Simulation summary

We ran SevenNet-l3i5 (machine-learned potential) on Ta<sub>2</sub>Pt<sub>2</sub>AlIn in P-4m2, tetragonal and found that its bulk modulus K is 156 GPa. We ran LDA on 1T-ZrTe<sub>2</sub> (-2% [11-20] uniaxial strain) and found that its mean density of states in a window of roughly ±0.2 eV centred on E<sub>F</sub> is 0.326 states/eV per atom and its average electron speed at the Fermi level is 4.620 10⁵ m/s. Experiment gives Sr3Fe3Si2SbO14 (P321) an ordered moment of 4.31 μB (for Fe, 1.8 K, neutron powder diffraction). We ran WC on langasite-type Sr<sub>3</sub>Fe<sub>3</sub>Si<sub>2</sub>SbO<sub>14</sub> (parallel spins) and found that its max. atomic spin moment m<sub>s</sub> is 4.013 Bohr magnetons. We ran rev-vdW-DF2 on SnSi<sub>2</sub>O<sub>6</sub> in C222, orthorhombic (under biaxial strain of -2.4% in the (001) plane) and found that its directional harmonic mean hole mass ⟨1/m<sub>h</sub>*⟩⁻¹ is 1.807 mₑ. When Mn<sub>3</sub>AlB<sub>4</sub> in Pmmm, orthorhombic (under biaxial strain of +1% in the (001) plane) is calculated with PBEsol, the mean atomic volume is 8.4 Å3/atom. When Cu3AuTe2 in I4132 is calculated with SevenNet-0 (machine-learned potential) (remark: without LO-TO splitting), the ω<sub>max</sub>(Γ) is 188 cm⁻¹. We ran mBEEF on WRh<sub>3</sub> in I4/mmm, tetragonal and found that its formation energy is -0.27 eV per atom. When Mg2Al2ZnS6 in C2/m is calculated with HSE06, the computed bandgap energy is 2.85 eV. When CH<sub>3</sub>F<sub>2</sub>NOS in P-1, triclinic (pressure: 2 GPa) is calculated with LDA, the computed bandgap energy is 5.19 eV. When hexagonal WC in P-6m2 (+2.4% uniaxial strain along [1-100], other dimensions held) is calculated with PBEsol, the mean density of states in a window of roughly ±0.2 eV centred on E<sub>F</sub> is 0.153 states/eV per atom, the average electron speed at the Fermi level is 5.195 10⁵ m/s, the elastic strain energy is 12.17 meV atom⁻¹ and the uniaxial tensile stress (negative in compression) is 16.46 GPa. We ran r2SCAN on Sr<sub>2</sub>PbH<sub>8</sub> in C2/m, monoclinic and found that its average Pb-site bond length (6 nearest neighbors) is 1.952 Å. When Pb<sub>2</sub>ZnSnS<sub>4</sub> in R-3m, rhombohedral is calculated with LDA, the formation energy is -0.54 eV per atom. When Ba<sub>3</sub>Lu<sub>2</sub>S<sub>6</sub> in I4/mmm, tetragonal is calculated with MACE-MPA-0 (machine-learned potential), the min. optical phonon freq. at Γ (imag. as negative) is -39.51 cm⁻¹. Experimentally, Nb (Im-3m) has a volume of 18.56 Å³/atom (diffraction). We ran HSE06 on hcp Nb in P63/mmc and found that its mean atomic volume is 18.4 Å3/atom. We ran HSE06 on Cs<sub>2</sub>BaCdAs<sub>2</sub> in P-4m2, tetragonal and found that its computed bandgap energy is 0.74 eV. When Ag<sub>2</sub>Li<sub>2</sub>TiS<sub>4</sub> in I-42m, tetragonal is calculated with PBEsol, the c<sub>33</sub> is 61.67 GPa, the c<sub>44</sub> is 11.74 GPa, the ν (Hill average) is 0.352, the longitudinal sound velocity v<sub>l</sub> (polycrystalline) is 4.350 km s⁻¹, the isotropic aggregate V<sub>S</sub> is 2.079 km s⁻¹ and the Θ<sub>D</sub> (elastic) is 255.6 K. We ran HSE06 on CdHg3STe3 in Amm2 (+2% biaxial strain in the (001) plane, other dimensions held) and found that its computed bandgap energy is 0.00 eV. We ran HSE06 on K2TiBr4I2 in C2/m (at 6 GPa) and found that its strong-absorption edge at α = 10 × 10⁴ cm⁻¹ is 2.248 eV, its optical reflectance for 589 nm light is 24.11 %, its refractive index at 589 nm is 2.923, its extinction coefficient at 589 nm is 0.133, its refractive index at 193 nm is 2.003 and its extinction coefficient at 193 nm is 0.400. When URuAl<sub>5</sub> in P4/mmm, tetragonal is calculated with optB86b-vdW (remark: not the ground state), the mean density of states in a window of roughly ±0.2 eV centred on E<sub>F</sub> is 0.862 states/eV per atom, the near-E<sub>F</sub> spin polarization is 13.57 % and the max. atomic spin moment m<sub>s</sub> is 1.497 Bohr magnetons. When Mn<sub>4</sub>FeIr<sub>3</sub> in I4/mmm, tetragonal is calculated with r2SCAN, the magnetic moment is 1.88 Bohr magnetons per atom. In the lab, CdO (Fm-3m) shows a volume of 12.94 Å³/atom (diffraction). We ran LDA on CdO in Fm-3m and found that its mean atomic volume is 12.5 Å3/atom. We ran LDA on Co<sub>3</sub>Pd<sub>2</sub>Pt<sub>3</sub> in P3m1, trigonal and found that its mean density of states in a window of roughly ±0.2 eV centred on E<sub>F</sub> is 1.050 states/eV per atom, its near-E<sub>F</sub> spin polarization is -56.08 %, its max. atomic spin moment m<sub>s</sub> is 1.940 Bohr magnetons, its E<sub>MCA</sub> (positive: easy axis, negative: easy plane) is 0.611 meV atom⁻¹, its E<sub>MCA</sub>/V (easy axis positive) is 7.446 MJ/m³ and its orbital magnetic moment of the most magnetic element is 0.081 Bohr magnetons. When CaCdPH in P6<sub>3</sub>mc, hexagonal (under biaxial strain of -2% in the (0001) plane) is calculated with DD-RSH-CAM, the computed lowest direct bandgap is 2.785 eV. When SrTeWO6 in P3 (on the lattice of BaTeWO6) is calculated with mTASK (remark: doubtful), the electron band mass is 2.74 mₑ. In experiments on unstrained ZnS (phase not stated), the hole mass is 0.57 m_e (average weighted mass). When 8H-ZnS (under biaxial strain of -1.2% in the (11-20) plane) is calculated with r2SCAN, the directional harmonic mean hole mass ⟨1/m<sub>h</sub>*⟩⁻¹ is 0.452 mₑ, the elastic strain energy is 2.655 meV atom⁻¹ and the avg. in-plane stress (+ = tension) is -1.708 GPa. When RbLi2BiCl6 in R-3 is calculated with WC, the computed lowest direct bandgap is 3.759 eV. We ran rMS-RPBEl on U<sub>2</sub>Hf in P6/mmm, hexagonal and found that its computed bandgap energy is 0.00 eV. When C<sub>2</sub>H<sub>4</sub>N<sub>2</sub>O<sub>2</sub> in P2<sub>1</sub>/c, monoclinic (pressure: 3 GPa) is calculated with LAK, the electron band mass is 1.08 mₑ. When YNiMn in Pmma, orthorhombic is calculated with MACE-MPA-0 (machine-learned potential) (remark: doubtful: it relaxed to a cell whose proportions differ from the given one's by over 8%; without LO-TO splitting), the ω<sub>max</sub>(Γ) is 229 cm⁻¹. When MgAg<sub>5</sub>Al<sub>4</sub> in P4/mmm, tetragonal is calculated with r2SCAN-L, the mean density of states in a window of roughly ±0.2 eV centred on E<sub>F</sub> is 0.258 states/eV per atom. When AuSi4As2 in C2/m is calculated with HSE06, the formation energy is 0.19 eV per atom. When C<sub>2</sub>H<sub>6</sub>N<sub>10</sub>O<sub>2</sub> in P-1, triclinic (under biaxial strain of +2% in the (001) plane) is calculated with HSE06+D3, the computed lowest direct bandgap is 4.737 eV, the elastic strain energy is 0.697 meV atom⁻¹ and the avg. in-plane stress (+ = tension) is 1.027 GPa.